Computed values

PET-OMAD-S (machine-learned potential) gives ordered Sc₀.₅Al₀.₅N (space group P4/mmm) a volume per atom of 10 Å³ per atom.

PBE predicts that rock salt NaBr (pressure: 6 GPa) has a calculated minimum direct band gap of 4.690 eV. When NaBr (NaCl structure, Fm-3m) at ambient pressure is measured, the band gap is 7.5 eV (approximate value).

PET-MAD-S 1.6 (machine-learned potential) gives PdTe2 (space group P-3m1) (+2.4% biaxial strain in the (0001) plane) a volume per atom of 26 Å³ per atom. When unstrained PdTe2 (P-3m1) is measured, the volume is 23.90 Å³/atom (113 K, diffraction).

LDA predicts that cubic CdS (space group F-43m) has a hole conductivity effective mass (directional harmonic mean) of 0.248 m0. Experimentally, CdS (P63mc) has a hole mass of 0.8 m_e (300 K).

optB88-vdW gives beta-ZrNCl a volume per atom of 17 Å³ per atom. Experimentally, ZrNCl (R-3m) has a volume of 17.29 Å³/atom (diffraction).

r2SCAN gives MoH₂ (space group I4/mmm) (same cell size and shape as TiH₂) a density of electronic states g(E) within roughly 0.2 eV on either side of the Fermi level of 0.403 states/eV per atom, an avg. Fermi velocity v_F of 5.578 10⁵ m/s, a G_VRH of 92.35 GPa, a VRH-averaged elastic modulus E of 242.4 GPa, a second-order elastic constant C11 of 352.8 GPa and a second-order elastic constant C12 of 129.5 GPa.

MACE-MPA-0 (machine-learned potential) gives VP (space group P6₃/mmc) a volume per atom of 13 Å³ per atom.

PBEsol gives PtRh (space group P-3m1) an ab-plane ρ × λ of 4.353 10⁻¹⁶ Ω m² and a ρ_0 × λ (∥ c) of 5.581 10⁻¹⁶ Ω m².

PBEsol predicts that NaAlGe (space group P4/nmm) (remark: doubtful) has a phonon contribution to the basal-plane electrical resistivity at 300 K of 83.50 μΩ cm, a c-axis ρ_e-ph at 300 K of 2069 μΩ cm, an electron-phonon coupling constant λ of 0.350 and a mean free path of electrons at 300 K of 6.229 nm. As measured, NaAlGe (P4/nmm) has a resistivity of 300 μΩ cm (anti-PbFCl type, tetragonal, single crystal, in the basal plane, 300 K, four-terminal resistivity).

PBEsol predicts that L10 PdAg has a direction-averaged ρλ of 9.190 10⁻¹⁶ Ω m², an ab-plane ρ × λ of 8.303 10⁻¹⁶ Ω m², a ρ_0 × λ (∥ c) of 11.69 10⁻¹⁶ Ω m², a ν_H of 0.355, a polycrystalline P-wave velocity of 4.433 km/s and an isotropic aggregate V_S of 2.101 km/s.

GW (G0W0 from PBE) gives NaCl-type CaTe (-1% (111) biaxial strain) a calculated E_gap of 2.7 eV. As measured, unstrained CaTe (Fm-3m) has an optical gap of 4.1 eV.

PBEsol gives ZrWTi₂Ge₄ (space group I-4m2) a ρ_calc of 7.894 g/cm^3, an average nearest-neighbor distance ⟨d_NN⟩ of 2.557 Å, a length of lattice vector a of 5.188 Å, a lattice parameter c of 10.34 Å and a ⟨d⟩ from the Ge site to its 6 NNs of 2.591 Å.

PBEsol gives α-Zr (space group P6₃/mmc) (pressure: 3 GPa) a Θ_D (elastic) of 249.8 K. Experimentally, Zr (hexagonal, P63/mmc) at ambient pressure has a Debye temperature of 288 K.

LDA predicts that B1 LiCl has a volume per atom of 15 Å³ per atom. Measurements on it find a volume of 17.00 Å³/atom (diffraction).

r2SCAN predicts that SrTl (space group Pm-3m) has a density of electronic states g(E) within roughly 0.2 eV on either side of the Fermi level of 0.508 states/eV per atom and an avg. Fermi velocity v_F of 8.833 10⁵ m/s.

r2SCAN predicts that Sr2ZnN2 (space group I4/mmm) has an E_form of -0.7 eV/atom.

PET-OMAD-S (machine-learned potential) gives diamond cubic Sn (+1% biaxial strain in (001), no Poisson relaxation) a strain-induced change in total energy of 2.017 meV atom⁻¹ and an average in-plane normal stress (+ tensile, − compressive) of 0.876 GPa.

PET-MAD-S 1.6 (machine-learned potential) gives zinc blende BP (space group F-43m) a volume per atom of 12 Å³ per atom. Measurements on it find a volume of 11.68 Å³/atom (diffraction).

HSEsol predicts that LaNiBN (space group P4/nmm) has a calculated E_gap of 0.0 eV. Measurements on LaNiBN (P4/nmm) find a band gap of 0 eV (a metal, no gap).

PET-OMat-S (machine-learned potential) predicts that Hf2ZrCN2 (space group P3m1) has a G_VRH of 151.5 GPa, a VRH-averaged elastic modulus E of 372.8 GPa, a second-order elastic constant C11 of 431.4 GPa, a second-order elastic constant C12 of 126.7 GPa, a second-order elastic constant C13 of 140.0 GPa and a second-order elastic constant C33 of 398.9 GPa.

PBEsol predicts that NaCl-type BaO has a length of lattice vector a of 5.489 Å, a ρ_calc of 6.157 g/cm^3, an average nearest-neighbor distance ⟨d_NN⟩ of 2.745 Å and an average distance from O to its 6 nearest neighbors of 2.745 Å. In experiments on it, a = 5.52 Å (powder, X-ray diffraction) and the density is 5.992 g/cm³ (cubic, single crystal, 298 K).

PBEsol gives delafossite LaCuO2 (space group R-3m) a ρ_calc of 5.505 g/cm^3, an average nearest-neighbor distance ⟨d_NN⟩ of 1.949 Å, a length of lattice vector a of 3.821 Å, a lattice parameter c of 16.77 Å and a ⟨d⟩ from the La site to its 6 NNs of 2.424 Å. Measurements on it find a = 3.833, c = 17.092 Å (delafossite).

PET-OMAD-S (machine-learned potential) gives B1 TaC a volume per atom of 11 Å³ per atom. Experimentally, it has a volume of 11.04 Å³/atom (diffraction).

PBEsol gives InAl₂N₃ (space group P-3m1) a volume per atom of 10 Å³ per atom.

PET-OMat-S (machine-learned potential) gives InAl₂PAs₂ (space group I-4m2) (+0.75% (001) biaxial strain) a direction-averaged lattice contribution to the thermal conductivity at 300 K of 17.74 W/mK, an in-plane (⊥ c) lattice thermal conductivity at 300 K of 20.84 W/mK and a lattice thermal conductivity (κ_xx + κ_yy + κ_zz)/3 at 300 K with one isotope per element of 17.76 W/mK.

PBEsol predicts that GaInN2 (space group I-42d) has an electron band mass of 0.05 m0.

PBEsol predicts that ordered Si₀.₅Ge₀.₅ (space group Imm2) has a K_0 of 74 GPa.

TASK gives CsLaS2 (space group R-3m) a calculated E_gap of 3.9 eV.

PBEsol gives BeSnS₂ (space group P-4m2) an E_form of -0.4 eV/atom.

MACE-MPA-0 (machine-learned potential) gives TiVC (space group R3m) a volume per atom of 12 Å³ per atom.

MACE-MPA-0 (machine-learned potential) predicts that C54 TiSi₂ (uniaxial [010] strain of +0.75%) has a strain-induced change in total energy of 0.580 meV atom⁻¹ and a uniaxial normal stress (compression negative) of 1.771 GPa.

r2SCAN gives CaZnO₂ (space group I4₁/amd) (remark: doubtful) a hole conductivity effective mass (directional harmonic mean) of 1.193 m0.